{"formula": "zinc vanadium oxide (ZnV2O6)", "sg": "C2", "case": "+1.5% axial strain in the [001] direction", "xc": "GGA-PBEsol", "calculated E_g^dir [eV]": 2.562, "measured": "unstrained ZnV2O6 (C2/m): smallest direct gap = 2.6 eV (powder, diffuse reflectance)"}
{"formula": "sodium lanthanum titanium oxide (NaLaTi2O6)", "sg": "I-42m", "case": "biaxially strained by +2.4% in the (100) plane", "xc": "HSE", "calculated E_g^dir [eV]": 3.282}